Computed values

According to rVV10, ordered Sc0.75Al0.25N (No. 166) has a theoretical minimum direct energy gap of 1.496 eV. At the DFT (LDA) level, CaIrO3-type F3MgNa (Cmc21 symmetry before relaxation) shows a theoretical minimum direct energy gap of 6.640 eV. Experimentally, unstrained N4Si3 (P31c) has an optical gap of 5.6 eV (powder, diffuse reflectance edge). According to DFT-PBEsol, α-N4Si3 (+1% biaxial strain parallel to (0001)) has a theoretical minimum direct energy gap of 4.319 eV. At the HSE06@PBE level, ordered CdSe0.5Te0.5 (No. 160) (+2% (0001) biaxial strain, out-of-plane dimension fixed) shows a theoretical minimum direct energy gap of 0.735 eV. According to DFT-HSE06, MgPbSeTe (No. 156) (under 3 GPa) has a theoretical minimum direct energy gap of 1.632 eV. As measured, W0.5Mo0.5SSe (alloy, P63/mmc) has an optical gap of 1.74 eV (nanostructure, UV-Vis absorbance). At the GFN1-xTB (tight binding) level, ordered W0.5Mo0.5SSe (No. 156) (+2.4% biaxial strain parallel to (0001)) shows a theoretical minimum direct energy gap of 1.012 eV. At the DFT-PBE level, tetragonal spinel LiNbO4Zn (+1% biaxial strain parallel to (100)) shows a theoretical minimum direct energy gap of 3.014 eV. Experimentally, GeO2 (P3221) has a band gap of 6.6 eV (hexagonal, quartz type). According to HSE06+D3(BJ), α-quartz GeO2 (P3221) has a theoretical minimum direct energy gap of 5.393 eV.